Calculations on InGaPSb (R3m) with PBE+D3(BJ) (remark: without LO-TO splitting) yield a maximum zone-center phonon frequency (no LO-TO splitting) of 331 cm⁻¹.
In the lab, unstrained MoC0.5B0.5 (alloy, orthorhombic, Cmcm) shows a band gap of 0 eV (a metal, no gap). Calculations on Mo$_2$BC (I-4m2) (+2% biaxial strain in the (001) plane) with DFT (PBE) yield a calculated energy band gap of 0.00 eV.
With DFT (PBE), we obtain for YCr$_9$Si$_2$ (I4$_1$/amd) a maximum local spin moment of 0.000 Bohr magnetons.
With HSE06@PBE, we obtain for ordered ZnS$_{0.5}$Se$_{0.5}$ (R3m) a calculated energy band gap of 2.58 eV.
With r2SCAN+D4, we obtain for ordered Ga$_{0.5}$Al$_{0.5}$Sb (Cm) a calculated energy band gap of 0.86 eV.
With Stillinger-Weber (force field), we obtain for an atomically thin sheet of ordered Mo$_{0.5}$W$_{0.5}$S$_2$ (+3% biaxial strain in its plane) a min. optical phonon freq. at Γ (imag. as negative) of 138.4 cm⁻¹.
With PET-OMat-S+D3(BJ) (machine-learned potential), we obtain for GaScAlN$_3$ (Imm2) a polycrystalline shear modulus in the Voigt-Reuss-Hill approximation of 137.7 GPa, an isotropic Young's modulus in the Voigt–Reuss–Hill (VRH) scheme of 345.2 GPa, a ν (Hill average) of 0.253, a v$_L$ (polycrystal) of 8.937 km/s, a transverse sound velocity v$_t$ of the polycrystalline aggregate of 5.137 km/s and a Debye temperature from elastic wave velocities of 795.4 K.
As measured, KCrF3 (I4/mcm) has a volume of 14.69 Å³/atom (diffraction). With DFT (PBEsol), we obtain for cubic perovskite KCrF$_3$ a mean atomic volume of 14.0 Å^3/atom.
With WC, we obtain for LaMnZn2 (P4/mmm) a D(E) averaged from about 0.2 eV below to about 0.2 eV above E$_F$ of 0.774 states/eV per atom, a mean Fermi speed of 3.724 10⁵ m/s, a spin polarization near the Fermi level of -13.60 % and a maximum local spin moment of 3.425 Bohr magnetons.
Calculations on PtNi$_2$Fe$_3$ (P3m1) with DFT (PBEsol) yield a mean atomic volume of 11.8 Å^3/atom.
With DFT (PBE), we obtain for ordered Mg$_{0.25}$Zn$_{0.75}$O (Amm2) (-3% uniaxial strain along [010], other dimensions held) an avg. NN distance r$_{NN}$ of 1.951 Å, a distance from zinc to the closest atom in its first coordination shell of 1.951 Å and a largest Zn–ligand distance in the first coordination shell of 2.035 Å.
With DFT (r2SCAN), we obtain for a sheet of GeBi2S2Te2 (+3.2% uniaxial strain in its plane, at right angles to a shortest lattice vector) (remark: doubtful) an ionisation energy of 5.76 eV.
Experimentally, SiC (P63mc) has a density of 3.211 g/cm³ (6H, 293 K) and a = 3.07 Å (6H, 300 K). With DFT (PBEsol), we obtain for moissanite-6H (SiC) (started as P63mc (form 2)) a calculated density of 3.216 g/cc, an avg. NN distance r$_{NN}$ of 1.886 Å, a cell parameter a of 3.081 Å, a length of lattice vector c of 15.12 Å and a min. NN distance for Si of 1.885 Å.
Calculations on CoNiAl$_3$ (R3m) (-3% biaxial strain in the (0001) plane) with DFT (PBEsol) yield an out-of-plane strain ε$_⊥$ for the (0001) orientation of 3.323 %.
Calculations on MgAu2Al (P63/mmc) (-3% uniaxial strain along [0001], other dimensions held) with DFT (PBE) yield an avg. NN distance r$_{NN}$ of 2.696 Å, a distance from gold to the closest atom in its first coordination shell of 2.649 Å and a largest Au–ligand distance in the first coordination shell of 2.932 Å.
With DFT (r2SCAN), we obtain for ordered In$_{0.75}$Ga$_{0.25}$N (Pm) (+2.4% shear strain between [010] and [100]) a calculated direct band gap of 0.330 eV.